DFT results

When In1 N4 Sc2 Y1 (space group I-4m2) (+0.75% isotropic strain within the (001) plane) is calculated with DFT (PBEsol) (remark: without LO-TO splitting), the highest Γ-point phonon frequency is 522 cm^-1. We ran rigid-ion Morse (force field) on Ba1 Ca1 O6 Sn2 (space group Amm2) (remark: without LO-TO splitting) and found that its highest Γ-point phonon frequency is 786 cm^-1. We ran MACE-MPA-0 (machine-learned potential) on Al2 B6 Cu1 (space group R-3m) (remark: without LO-TO splitting) and found that its highest Γ-point phonon frequency is 626 cm^-1. When MgCdSSe (space group P3m1) (on the lattice of MgZnSSe) is calculated with MACE-MPA-0 (machine-learned potential) (remark: without LO-TO splitting), the highest Γ-point phonon frequency is 365 cm^-1. When As3 Ga1 In2 (space group P3m1) (+1.5% isotropic strain within the (0001) plane) is calculated with PET-OMat-S+D3(BJ) (machine-learned potential) (remark: without LO-TO splitting), the highest Γ-point phonon frequency is 241 cm^-1. We ran PET-OMat-S+D3(BJ) (machine-learned potential) on CdI2-type tin diselenide (+2% biaxial (0001) strain at constant perpendicular cell length) (remark: without LO-TO splitting) and found that its highest Γ-point phonon frequency is 234 cm^-1. When ZrN (space group P63/mmc) (+3% biaxial strain in the (0001) plane) is calculated with PET-OMAD-S (machine-learned potential) (remark: without LO-TO splitting), the highest Γ-point phonon frequency is 627 cm^-1. We ran PET-OMAD-S (machine-learned potential) on cubic SrZrO3 (space group Pm-3m) (remark: without LO-TO splitting) and found that its highest Γ-point phonon frequency is 555 cm^-1. When Ge4 Si3 Sn1 (space group Amm2) (-2% isotropic strain within the (001) plane) is calculated with CHGNet 0.3.0 (machine-learned potential) (remark: without LO-TO splitting), the highest Γ-point phonon frequency is 276 cm^-1. As measured, CuInSe2 (I-42d) has a highest zone-centre phonon of 212 cm⁻¹ (unpolarised far-infrared reflectivity). We ran DFT (PBEsol) on CuInSe2 (space group P-4m2) (remark: without LO-TO splitting) and found that its highest Γ-point phonon frequency is 209 cm^-1. We ran PET-OMat-S (machine-learned potential) on Pb1 S2 Zn1 (space group R3m) (remark: without LO-TO splitting) and found that its highest Γ-point phonon frequency is 292 cm^-1. We ran DFT-LDA on titanium disulfide (space group P-3m1) (+1% isotropic strain within the (0001) plane) (remark: without LO-TO splitting) and found that its highest Γ-point phonon frequency is 385 cm^-1. When Mo1 N2 Ti1 (space group P63/mmc) is calculated with r2SCAN meta-GGA (remark: without LO-TO splitting), the highest Γ-point phonon frequency is 597 cm^-1. When Ge1 Pb2 (space group I-4m2) is calculated with DFT (PBE) (remark: without LO-TO splitting), the highest Γ-point phonon frequency is 166 cm^-1. When In2 Lu1 O6 Y1 (space group Imm2) is calculated with r2SCAN meta-GGA (remark: without LO-TO splitting), the highest Γ-point phonon frequency is 655 cm^-1. When rock-salt scandium antimonide (space group Fm-3m) is calculated with DFT (PBE) (remark: without LO-TO splitting), the highest Γ-point phonon frequency is 207 cm^-1. When Ba2ZrTiO6 (space group Fm-3m) is calculated with DFT (PBE) (remark: without LO-TO splitting), the highest Γ-point phonon frequency is 748 cm^-1. We ran PET-OMat-S (machine-learned potential) on Hf1 O8 Ti2 W1 (space group Cmmm) (remark: without LO-TO splitting) and found that its highest Γ-point phonon frequency is 733 cm^-1. We ran rigid-ion Morse (force field) on Ge2 O8 Sn1 Ti1 (space group Cmm2) (remark: without LO-TO splitting) and found that its highest Γ-point phonon frequency is 927 cm^-1. We ran SevenNet-0 (machine-learned potential) on NbWO5 (space group Pmmm) (remark: without LO-TO splitting) and found that its highest Γ-point phonon frequency is 650 cm^-1. When Ag4 Al1 Ga7 (space group Amm2) is calculated with PET-OMat-S (machine-learned potential) (remark: without LO-TO splitting), the highest Γ-point phonon frequency is 215 cm^-1. When Pt1 Si2 Zr1 (space group Pmn21) is calculated with PET-OMat-S (machine-learned potential) (remark: without LO-TO splitting), the highest Γ-point phonon frequency is 354 cm^-1. When Ba1 Hf1 O6 Sn1 Ti1 (space group F-43m) is calculated with RPBE (remark: without LO-TO splitting), the highest Γ-point phonon frequency is 758 cm^-1. We ran DFT-LDA on SnP2 (space group P21/m) (remark: without LO-TO splitting) and found that its highest Γ-point phonon frequency is 458 cm^-1.